Simulation summary

In experiments on HfSiO4 (I41/amd), the volume is 10.73 Å³/atom (diffraction).
Q: What does SevenNet-0 (machine-learned potential) give for hafnium(IV) silicate (HfSiO4) (space group No. 187)?
A: The volume is 23.4 Å^3/atom.

Q: What does PBE+D3(BJ) give for W2SSe3 (space group C2/m) (+3% biaxial strain in the (100) plane)?
A: The volume is 20.2 Å^3/atom.

Q: What does SCAN give for Zr3HfO8 (space group Amm2) (remark: doubtful: it includes the strain energy of another functional's geometry)?
A: The formation energy from the elements is -3.84 eV atom⁻¹.

Q: What does PBE give for Sc2CO (space group R-3m)?
A: The volume is 12.1 Å^3/atom.

In experiments on SiO2 (phase not stated) at ambient pressure, the electronic permittivity is 2.3 (square of refractive index).
Q: What does PBE give for rutile-type silicon(IV) oxide (under 12 GPa pressure)?
A: The lowest zone-center optical phonon frequency (negative if imaginary) is 208.2 cm^-1 and the direction-averaged optical dielectric constant is 3.413.

Task: estimate the SCAN result for NbMoC2 (space group No. 25) (+1% (001) biaxial strain).
Answer: volume 11.1 Å^3/atom

Q: What does LDA give for Mg7ZnO8 (space group No. 65) (uniaxial strain ε = -0.75% along [100])?
A: The electron band mass is 0.36 m_0.

Q: What does PBE+U give for FeAu2F8 (space group P21/c)?
A: The volume is 15.9 Å^3/atom.

Task: estimate the MACE-MPA-0 (machine-learned potential) result for MnZnO2 (space group P3m1) (-0.8% uniaxial strain along [1-100]) (remark: not the ground state).
Answer: volume 13.2 Å^3/atom

Q: What does PBE give for Sc2InN3 (space group No. 12) (under +5.4% shear between [010] and [001])?
A: The calculated minimum vertical band gap is 1.701 eV.

Task: estimate the rev-vdW-DF2 result for TiWS3Se (space group No. 156).
Answer: volume 19.1 Å^3/atom

When MgF2 (P42/mnm) is measured, the band gap is 12.4 eV (reflectance).
Q: What does PBEsol give for rutile magnesium difluoride (space group No. 136)?
A: The calculated band gap is 6.88 eV.

Q: What does SevenNet-0 (machine-learned potential) give for Pb2TiSnO6 (space group No. 123)?
A: The bulk modulus is 168 GPa.

Task: estimate the r2SCAN result for HfSnSiGeO8 (space group No. 44) (remark: doubtful: it includes the strain energy of another functional's geometry).
Answer: formation energy from the elements -2.52 eV atom⁻¹

Q: What does PBE give for La4N3F3 (space group P2/m) (-1.5% biaxial strain in the (001) plane)?
A: The maximum distance from La to its first-shell neighbors is 2.865 Å and the relative change in the (001) interplanar spacing is 1.960 %.

Q: What does LDA give for AgInSn2 (space group No. 187) (uniaxial strain ε = -3% along [11-20]) (remark: doubtful)?
A: The density of electronic states g(E) within roughly 0.2 eV on either side of the Fermi level is 0.427 states/eV per atom and the E_strained − E_unstrained is 1.468 meV per atom.

Task: estimate the PBEsol+SOC result for AlNbC2 (space group No. 186) (with the lattice vectors of GaNbC2).
Answer: hole effective mass (harmonic mean over directions) 0.793 m_0

Task: estimate the PBEsol result for HfZr2N3 (space group P-3m1) (-3% biaxial strain in the (0001) plane).
Answer: relative change in the (0001) interplanar spacing 2.532 %

Task: estimate the LDA result for AlN (space group P63/mmc).
Answer: electron band mass 0.29 m_0

Q: What does PBEsol give for NaLiSn4O6 (space group P-3m1)?
A: The density of electronic states g(E) within roughly 0.4 eV on either side of the Fermi level is 0.255 states/eV per atom.

Q: What does LAK give for NbMnPb (space group No. 189)?
A: The density of electronic states g(E) within roughly 0.2 eV on either side of the Fermi level is 0.552 states/eV per atom, the spin polarization near EF is 37.09 % and the maximum site-projected spin moment is 3.799 μ_B.

Q: What does r2SCAN give for HfTa2NbN4 (space group No. 187) (P-6m2 chemical order, 40% hetero-pairs) (remark: doubtful: it includes the strain energy of another functional's geometry)?
A: The E_rel (reference: P3m1 ordering, 20% unlike pairs) is -6.509 meV per atom.

Q: What does r²SCAN+rVV10 give for GeSSe (space group No. 156)?
A: The volume is 21.4 Å^3/atom.

Task: estimate the LDA result for NbSeTe (space group No. 164).
Answer: volume 23.1 Å^3/atom

Task: estimate the r2SCAN result for BaSrFeBiO6 (space group F-43m) (at 4 GPa) (remark: not the ground state).
Answer: maximum site-projected spin moment 2.835 μ_B

Task: estimate the LDA result for Sn3As4 (space group No. 215).
Answer: electron band mass 0.12 m_0

Task: estimate the revTPSS result for W2TiIrO8 (space group Cmm2).
Answer: density of electronic states g(E) within roughly 0.4 eV on either side of the Fermi level 0.351 states/eV per atom

Task: estimate the PBEsol result for KNaSe (space group No. 129) (with the lattice vectors of NaAgSe).
Answer: calculated band gap 2.80 eV

Q: What does PET-OMat-S (machine-learned potential) give for Hf2ZrNbO8 (space group No. 115) (-1.2% (001) biaxial strain)?
A: The volume is 11.0 Å^3/atom.

Q: What does rev-vdW-DF2 give for MoSn2Se6 (space group No. 148) (with the lattice vectors of MoSn2S6)?
A: The density of electronic states g(E) within roughly 0.2 eV on either side of the Fermi level is 0.403 states/eV per atom.

Q: What does PBE give for half-Heusler ScAuSn (space group F-43m) (+1.5% uniaxial strain along [001])?
A: The E_strained − E_unstrained is 1.343 meV per atom and the stress along the uniaxial loading direction (positive for tension) is 1.238 GPa.

Q: What does PBEsol give for MgGeNP (space group No. 156) (uniaxial strain ε = -1% along [11-20]) (remark: without LO-TO splitting)?
A: The highest phonon wavenumber at q = 0 (without LO–TO splitting) is 704 cm^-1.